Simulation summary

[HSE06@PBE] ordered Hf0.25Zr0.75O2 in #25, +2.4% uniaxial strain along [001], other dimensions held: theoretical band gap = 6.24 eV
[GW (G0W0 from PBE)] zinc-blende ZrC: theoretical band gap = 0.50 eV
[LDA] SnPb4S4Te in #160, +4.5% uniaxial strain along [010], other dimensions held (remark: doubtful: the gap is so narrow that the bands may be crossed or inverted): theoretical band gap = 0.02 eV
[LDA] SnTiBa2O6 in #123, +1.5% uniaxial strain along [100]: theoretical band gap = 1.84 eV
[LDA] cubic TiPbO3 in #221: theoretical band gap = 1.53 eV
[rev-vdW-DF2] beta-K2CO3 in #15: theoretical band gap = 3.62 eV
[GW (G0W0 from PBE)] sphalerite (ZnS), +2% uniaxial strain along [111]: theoretical band gap = 3.23 eV [expt.: unstrained ZnS (sphalerite, F-43m): band gap = 3.6 eV (at Γ)]
[HSE06] WPbLi2O6 in #83: theoretical band gap = 1.50 eV
[HSE06@PBE] CuAu-ordered Ga0.5Al0.5As: theoretical band gap = 1.85 eV
[r2SCAN+rVV10] Sc2Ge2Se2S3 in P3m1, -0.5% biaxial strain in the (0001) plane: theoretical band gap = 1.03 eV
[GLLB-SC] MgZn3O4 in P-43m, +3% uniaxial strain along [001]: theoretical band gap = 3.10 eV [expt.: MgZn3O4 (alloy, P63mc): band gap = 3.83 eV (film, optical absorption)]
[PBE] V4ZrHfCo4 in #65: theoretical band gap = 0.00 eV
[PBE0] zinc-blende ZnTe, +2.4% biaxial strain in the (001) plane: theoretical band gap = 2.29 eV [expt.: unstrained ZnTe (cubic, F-43m): band gap = 2.26 eV (300 K)]
[PBEsol] NbZrP in #62, +2.4% biaxial strain in the (001) plane, other dimensions held: theoretical band gap = 0.00 eV
[PBEsol] Ge2SiC in #8: theoretical band gap = 0.00 eV
[r2SCAN0] TiSnPb2O6 in #225, -2.25% biaxial strain in the (001) plane, other dimensions held: theoretical band gap = 5.32 eV
[PBE0] ordered Sn0.5Si0.5O2 in #5: theoretical band gap = 5.43 eV
[HSE06] WS2, 2D sheet, +2% biaxial strain in its plane: theoretical band gap = 2.03 eV
[PBE] Al2LuScO6 in #164: theoretical band gap = 4.01 eV
[HSE06@PBE] InYN2 in #65: theoretical band gap = 1.71 eV
[r2SCAN] Mo3TaTe8 in #187: theoretical band gap = 0.00 eV
[LDA] NiFe in C2/m: theoretical band gap = 0.00 eV
[PBE] CuPt-ordered GaP0.5As0.5: theoretical band gap = 0.67 eV [expt.: GaP0.5As0.5 (alloy, F-43m): band gap = 2.0 eV (300 K)]
[r2SCANh] ordered Hf0.75Zr0.25O2 in #12, -3% biaxial strain in the (001) plane: theoretical band gap = 5.36 eV
[PBEsol] TiZr2HfO8 in #25: theoretical band gap = 2.30 eV
[GW (G0W0 from PBEsol)] half-Heusler CoTiSb in #216, -2% biaxial strain in the (111) plane: theoretical band gap = 1.39 eV
[LDA] Zn2SnPb2S5 in #160: theoretical band gap = 0.00 eV
[PBEsol] Pb4C3Ge in #38, +1% uniaxial strain along [001]: theoretical band gap = 0.00 eV
[r2SCAN] MnAs in Fm-3m: theoretical band gap = 0.00 eV [expt.: MnAs (P63/mmc): band gap = 0 eV (metallic, no gap)]
[LAK] ReMoW2S8 in #25: theoretical band gap = 0.00 eV
[optB86b-vdW+U] TaTiO4 in #115: theoretical band gap = 0.00 eV
[PBE] Nb4Ta2C3 in #164: theoretical band gap = 0.00 eV